[WC] Ga2Se3 (space group R-3c), (10-11) surface, 8.0 Å film: IP = 5.8 eV
[GGA-PBEsol] Ta5Nb2C7 (space group C2/m), substitutional N on the C site (site 2 of 4), x_N = 7.14%: unit cell dimension a = 9.939 angstrom, cell length b = 4.443 angstrom, lattice parameter c = 7.018 angstrom, mean dopant–neighbour distance over the 6 closest atoms = 2.274 angstrom, lattice volume change on a per-atom basis = -0.173 %
[r2SCAN meta-GGA] InGaAs2 (space group Amm2): unit cell dimension a = 4.157 angstrom, cell length b = 16.65 angstrom, lattice parameter c = 11.79 angstrom
[BLYP] Zn6S5Se (space group P3m1), substitutional As on the S site (site 1 of 5), x_As = 6.67%: calculated maximum bandgap in the neighbourhood of the Fermi energy = 1.567 eV, calculated occupied-unoccupied gap = 0.000 eV
[MACE-MPA-0 (machine-learned potential)] TiTaC2 (space group P4/mmm), Nb substituting for Ti, 1 in 8: substitution energy E_sub = 0.8 eV
[HSE06@PBE] tetragonal LaOCl(1 0 0) surface (space group P4/nmm), d_slab = 8.3 Å: IP = 7.0 eV
[LAK] ScNbAl2Sb2 (space group F222): density of states N(E) averaged over approximately EF ± 0.4 eV = 0.412 states/eV per atom
[PET-MAD-S 1.6 (machine-learned potential)] Ba4SrAl9 (space group R3m): isotropic shear modulus μ (Hill approximation) = 29.78 GPa, VRH-averaged elastic modulus E = 71.39 GPa, maximum phonon frequency at Γ (simulation cell) = 310.4 1/cm, E_mix (ref. Sr5Al9 and Ba5Al9, both R-3m) = -4.716 meV per atom
[GGA-PBE] TaNbCN (space group Cm): shortest interatomic distance = 2.227 angstrom
[GGA-PBEsol] GaSb(1 1 0) surface, d_slab = 8.6 Å: electron affinity χ = 4.0 eV [experiment: electron affinity 4.06 eV (single crystal, (110) face, photoelectric threshold minus gap)]
[GGA-PBE] WSSe (space group P3m1), sheet, 2 layers (remark: doubtful): IP = 5.7 eV
[PBE+D3(BJ)] ZnGa2S4 (space group R-3m): hole eff. mass (directional harmonic avg.) = 0.854 m_e
[rVV10] WMo3S8 (space group P-6m2), substitutional Bi on the S site (site 1 of 4), on 1 of 24 sublattice sites: calculated maximum bandgap in the neighbourhood of the Fermi energy = 0.287 eV, calculated occupied-unoccupied gap = 0.000 eV
[GGA-PBE] wolframite NiWO4(0 0 1) surface, d_slab = 5.0 Å: magnetic moment = 0.3 Bohr magnetons per atom
[r2SCAN meta-GGA] Si3GeSn2 (space group Imm2): V/N = 25 Å³/atom
[PET-OMat-S (machine-learned potential)] CsGeI3 (space group R3m), neutral Ge vacancy, 45-atom cell, from the pure elements: ΔEf = 1.0 eV
[SCC-DFTB (tight binding)] hcp Ag (space group P63/mmc), (0001) surface, 14.5 Å film: density of states N(E) averaged over approximately EF ± 0.2 eV = 0.360 states/eV per atom
[PBE+D3(BJ)] AgP2BiSe6 (space group R-3), free-standing 2D crystal, 2 layers thick: calculated electronic band gap = 1.4 eV [experiment: bulk AgP2BiSe6 (R-3): band gap 1.4 eV (powder, 295 K, diffuse reflectance)]
[SCAN] pyrite-type PdSe2: density of states N(E) averaged over approximately EF ± 0.4 eV = 0.549 states/eV per atom
[SevenNet-l3i5 (machine-learned potential)] Ti2MnCo (space group P4/mmm): bulk modulus B = 207 GPa
[GGA-PBE] Ga2AlInO6 (space group Cm) (remark: doubtful: it includes the strain energy of another functional's geometry): E_mix (ref. GaAlO3 and GaInO3, both Cm) = -20.45 meV per atom
[r²SCAN+D3(BJ)] hexagonal H2CdO2, free-standing 2D crystal, 1L nanosheet: IP = 4.7 eV
[GGA-PBE] MgPb(10-10) surface (space group R-3m), d_slab = 9.3 Å: calculated electronic band gap = 0.0 eV
[GGA-PBEsol] BNbO4 (space group I4_1/amd) (remark: doubtful: it includes the strain energy of another functional's geometry): ΔEf = -2.8 eV/atom
[GGA-PBE] Sn3SiO8 (space group P2) (remark: doubtful: it includes the strain energy of another functional's geometry): E_mix (ref. SnO2 and SiO2, both Pbcn) = 59.55 meV per atom
[GGA-PBE] SiO2 (space group C2), neutral O-site vacancy (site 3 of 5), O-rich case, periodic cell with 24 atoms (remark: doubtful): ΔEf = 5.5 eV
[GGA-PBE] InAlPAs (space group R3m): calculated maximum bandgap in the neighbourhood of the Fermi energy = 1.263 eV, calculated occupied-unoccupied gap = 1.263 eV
[r2SCAN meta-GGA] Lu2TaNbO8 (space group Immm) (remark: doubtful: the cell and its end members may not have kept one structure): E_mix (ref. LuTaO4 and LuNbO4, both Cmmm) = -0.078 meV per atom
[DFT-LDA] Ti4CN3 (space group Pm-3m), neutral Ti-site vacancy (next to 2 C and 4 N), 32-atom supercell: density of states N(E) averaged over approximately EF ± 0.4 eV = 0.311 states/eV per atom
[GGA-PBEsol] NiPdSi2 (space group Pmn21), (100) surface, 8.5 Å film: surface energy γ = 1.8 J/m2
[GGA-PBE] IrO2(1 1 0) surface (space group P4_2/mnm), d_slab = 12.8 Å: work function Φ = 6.0 eV
[HSE06@PBE] Cs2ZrF6(10-10) surface (space group P-3m1), d_slab = 21.4 Å: calculated direct gap Eg,dir = 8.514 eV